First-principles data

crystal, symmetry, case, functional, remark, result, experimental value
Cu3 In1 O2, No. 166, "+3.6% biaxial strain in (0001), no Poisson relaxation", DFT-PBEsol, -, mean nearest-neighbor separation 1.961 Å; shortest bond length from In to its first coordination sphere 2.586 Å; maximum first-shell In–neighbour separation r_max 2.586 Å, -
Mo1 Re3, No. 25, -, MACE-MPA-0 (machine-learned potential), -, lowest optical phonon frequency at Γ (imaginary shown as negative) 67.80 cm-1, -
B1 Ga1 P2, No. 156, -, r2SCAN+D3(BJ), -, calculated band gap 0.5 eV, -
CoPd3GeSi3, Pm, at 8 GPa, DFT-PBE, -, a 5.550 Å; unit-cell edge length b 3.303 Å; lattice parameter c 6.076 Å; volumetric mass density 7.979 g/cm³; mean nearest-neighbor separation 2.374 Å; shortest bond length from Co to its first coordination sphere 2.291 Å, -
Al1 N1, No. 225, (001) in-plane biaxial strain of -3%, GW (G0W0 from LDA), -, calculated lowest direct bandgap 7.247 eV, "Al1 N1 (F-43m): smallest direct gap 5.93 eV (film, spectroscopic ellipsometry)"
S9 Se1 Zr5, No. 156, -, MACE-MPA-0+D3(BJ) (machine-learned potential), -, incompressibility 45 GPa, -
As2 B5 P3, No. 160, (0001) in-plane biaxial strain of +3%, MACE-MPA-0 (machine-learned potential), -, mean atomic volume 13 Å³/atom, -
TlSbPBr, R3m, -, WC, -, calculated band gap 0.0 eV, -
Lu3 N5 Sc2, No. 166, -, vdW-DF-cx, doubtful: it includes the strain energy of another functional's geometry, formation energy -2.1 eV/atom, -
O8 Si2 Sn1 Ti1, No. 71, -, MACE-MPA-0 (machine-learned potential), -, lowest optical phonon frequency at Γ (imaginary shown as negative) 128.3 cm-1, -
gupeiite (Fe3Si), -, keeping the Fe3Ga lattice, DFT-r2SCAN, -, "near-Fermi-level density of states (DOS, window half-width ≈ 0.2 eV) 0.774 states/eV per atom; ⟨v_F⟩ 3.847 10⁵ m/s; near-E_F spin polarization -48.85 %; largest on-site spin moment 2.636 μ_B", unstrained Fe3Si (Fm-3m): ordered moment 1.2 μB (for Fe)
Ge1 N8 Si5, No. 6, "+4.5% biaxial strain in (001), no Poisson relaxation", GFN1-xTB (tight binding), -, electron band mass 0.98 m_e, -
polar orthorhombic ZrO2, -, uniaxially strained by -2.4% along [100], DFT (LDA), -, mean atomic volume 11 Å³/atom, unstrained ZrO2 (Pca21): volume 11.28 Å³/atom (diffraction)
Al3 As2 B1 Sb2, No. 38, -, DFT-PBEsol, -, "polycrystalline shear modulus in the Voigt-Reuss-Hill approximation 37.50 GPa; aggregate Young's modulus Y (VRH) 94.93 GPa; Poisson's ratio (Hill) 0.266; theoretical Vickers hardness (H_v, empirical model) 5.663 GPa; polycrystalline longitudinal sound velocity 5.208 km s⁻¹; shear sound speed (polycrystalline) 2.942 km s⁻¹", -
Al1 B3 N2 P2, -, "2D slab, in-plane strain: -1.5%, biaxial", DFT-PBEsol, doubtful, ionisation energy 5.1 eV, -
rock-salt RbCl, -, (001) in-plane biaxial strain of -1.5%, DFT-PBEsol, -, static ε_r 5, unstrained RbCl (Fm-3m): static permittivity 4.92 (298 K)
Ga2 S1 Se1, -, 2D slab, PET-MAD-S 1.6 (machine-learned potential), -, lowest optical phonon frequency at Γ (imaginary shown as negative) 62.27 cm-1, -
α-Ga2O3, No. 167, uniaxially strained by -1.2% along [11-20], HSE06@PBE, -, calculated band gap 4.5 eV, "unstrained Ga2O3 (α, corundum, R-3c): band gap 5.1 eV"
H1 I1 Se2 Y2, No. 25, -, DFT-PBEsol, -, formation energy -1.6 eV/atom, -
Ge3 Pb1, No. 187, -, DFT-PBE, -, formation energy 0.2 eV/atom, -
cubic HfO2, -, -, DFT (LDA), doubtful, mean nearest-neighbor separation 2.159 Å; a 4.985 Å; mean Hf-site bond distance (CN = 8) 2.159 Å, a = 5.125 Å (cubic)
K1 La1 O6 Sn2, No. 38, P = 4 GPa, DFT (LDA), -, calculated band gap 1.3 eV, -
Sn5GeSi4, Imm2, -, DFT-PBE, -, mean atomic volume 29 Å³/atom, -
As1 Br1 Cr1 Li1, No. 156, -, MACE-MPA-0 (machine-learned potential), -, lowest optical phonon frequency at Γ (imaginary shown as negative) 75.95 cm-1, -